First-principles data

compound & space group & case & observed & method & remark & result \\
\hline
wolframite-type NiMoO$_4$ & - & pressure: 5 GPa & - & r²SCAN & - & volume 10 Å3/atom \\
chalcopyrite ZnSiAs$_2$ & - & (110) biaxial strain, ε = -1.2% & unstrained ZnSiAs2 (I-42d): smallest direct gap = 2.12 eV (300 K, reflectance spectra) & HSEsol & - & theoretical E$_g$ (direct) 1.598 eV \\
C$_7$H$_3$F$_2$N & P2$_1$/m & pressure: 1.5 GPa & - & rVV10 & - & electron effective mass 2.02 mₑ \\
Sr$_2$RhAl & R3m & - & - & PET-OMat-S (machine-learned potential) & - & polycrystalline shear modulus in the Voigt-Reuss-Hill approximation 13.29 GPa; Hill-averaged Young's modulus 34.90 GPa; elastic stiffness constant C$_{11}$ 64.68 GPa; elastic stiffness constant C$_{12}$ 35.44 GPa; elastic stiffness constant C$_{13}$ 11.72 GPa; elastic stiffness constant C$_{33}$ 45.96 GPa \\
Mg$_2$GeO$_4$ & I$\bar{4}$2d & in the unit cell of Mg$_2$SiO$_4$ & unstrained Mg2GeO4 (Fd-3m): highest zone-centre phonon = 777 cm⁻¹ (powder, Raman) & GGA-PBEsol & without LO-TO splitting & ω$_{max}$(Γ) 746 1/cm \\
AlB$_3$P$_3$As & Cm & - & - & PET-OMat-S (machine-learned potential) & - & E$_{form}$ -0.1 eV per atom \\
LiLa2RuO6 & P21/c & - & - & HSE & - & theoretical E$_g$ 2.3 eV \\
TiNb$_3$Ga$_4$ & Pmm2 & - & - & HSE & - & theoretical E$_g$ 0.0 eV \\
AuCuSb$_2$O$_2$Se$_2$ & P$\bar{4}$m2 & - & - & MACE-MPA-0 (machine-learned potential) & - & lowest zone-centre optic mode frequency (negative when imaginary) -89.22 1/cm \\
WAl$_5$ & R32 & (10$\bar{1}$0) biaxial strain, ε = +1% & - & OFR2 & - & volume 15 Å3/atom \\
AsS & P6$_3$mc & - & As4S4 (realgar, P21/c): formation enthalpy = -33.533 kcal/mol, or -0.18177 eV/atom (298 K) & rev-vdW-DF2 & - & E$_{form}$ 0.3 eV per atom \\
La2Zn3Hg5 & C2 & - & - & optB88-vdW & doubtful: it includes the strain energy of another functional's geometry & E$_{form}$ -0.4 eV per atom \\
PbHg$_3$Te$_4$ & Amm2 & - & - & PET-OMat-S (machine-learned potential) & - & polycrystalline shear modulus in the Voigt-Reuss-Hill approximation 6.05 GPa; Hill-averaged Young's modulus 16.96 GPa; isotropic Poisson ratio (VRH) 0.401; isotropic aggregate V$_P$ 2.315 km/s; transverse acoustic velocity v$_T$ in polycrystalline form 0.939 km/s; Θ$_D$ (elastic) 92.64 K \\
Y$_3$Co$_7$Ru$_2$ & R$\bar{3}$m & - & - & MACE-MPA-0 (machine-learned potential) & - & volume 15 Å3/atom \\
HfNiGe & Pnma & - & - & r²SCAN & - & volume 15 Å3/atom \\
PbZrF$_6$ & Cmme & - & - & r²SCAN & - & volume 14 Å3/atom \\
Ni$_4$AgSe$_8$ & F$\bar{4}$3m & - & - & GGA-PBEsol & - & electronic density of states near the Fermi level (within about 0.4 eV) 0.587 states/eV per atom \\
Y$_3$IrO & R$\bar{3}$c & - & - & SevenNet-0 (machine-learned potential) & - & lowest zone-centre optic mode frequency (negative when imaginary) -38.92 1/cm \\
B2 RhIn & - & (001) biaxial strain, ε = -1.5% & - & SG4 & doubtful & energy relative to the unstrained structure -4.732 meV/atom \\
W$_2$Ir$_3$Zn & P4/mmm & - & - & MACE-MPA-0 (machine-learned potential) & - & E$_{form}$ -0.3 eV per atom \\
AgSbO & Pnma & - & - & LAK & - & electronic density of states near the Fermi level (within about 0.4 eV) 0.126 states/eV per atom \\
NbMn$_2$Ga & Fm$\bar{3}$m & AFM stacking of FM (001) layers & - & MVS & - & electronic density of states near the Fermi level (within about 0.4 eV) 0.859 states/eV per atom; maximum atom-resolved spin moment 2.729 Bohr magnetons \\
HfPdCoGa & F$\bar{4}$3m & - & - & r²SCAN & - & theoretical E$_g$ 0.0 eV \\
TiZnIn$_2$ & P4/mmm & - & - & HSE03 & - & elastic stiffness constant C$_{13}$ 54.97 GPa; elastic stiffness constant C$_{33}$ 166.9 GPa; elastic stiffness constant C$_{44}$ 45.55 GPa; isotropic Poisson ratio (VRH) 0.260; isotropic aggregate V$_P$ 4.597 km/s; transverse acoustic velocity v$_T$ in polycrystalline form 2.619 km/s \\
Xe & P6$_3$/mmc & pressure: 4 GPa & - & HSE06+D3 & - & volume 43 Å3/atom \\
CrRhGa & P3m1 & - & - & r²SCAN & - & elastic stiffness constant C$_{13}$ 83.44 GPa; elastic stiffness constant C$_{33}$ 287.8 GPa; elastic stiffness constant C$_{44}$ 64.04 GPa; maximum atom-resolved spin moment 3.282 Bohr magnetons; isotropic Poisson ratio (VRH) 0.321; isotropic aggregate V$_P$ 5.278 km/s \\
NbMoWSSe$_5$ & Cm & - & - & GFN1-xTB (tight binding) & doubtful: the average over energy may be far from the value at the Fermi level itself, and can even change the other way & electronic density of states near the Fermi level (within about 0.2 eV) 0.658 states/eV per atom \\
MgC$_2$ & P4$_2$/mnm & - & - & mTASK & doubtful & directionally averaged hole effective mass (harmonic mean) 1.350 mₑ \\
Pd$_8$Ni$_3$Pt & P1 & - & - & r²SCAN & - & electronic density of states near the Fermi level (within about 0.4 eV) 0.956 states/eV per atom; spin polarisation near the Fermi level -43.93 %; maximum atom-resolved spin moment 1.205 Bohr magnetons \\
Co$_2$AlSi$_2$ & P$\bar{3}$m1 & -3% (0001) biaxial strain, out-of-plane dimension fixed & - & PBEsol+DMFT & - & largest long-lived d-shell local moment in the paramagnetic state 0.032 Bohr magnetons; maximum instantaneous local moment of a d shell 1.262 Bohr magnetons; quasi-particle mass in units of the bare band mass 1.158 \\
ordered Ga$_{0.25}$Al$_{0.75}$As & R3m & - & - & GGA-PBEsol & - & lowest zone-centre optic mode frequency (negative when imaginary) 53.99 1/cm \\
LiNbO$_3$ & R3m & - & LiNbO3 (R3c): volume = 10.62 Å³/atom (diffraction) & r²SCAN & - & volume 12 Å3/atom \\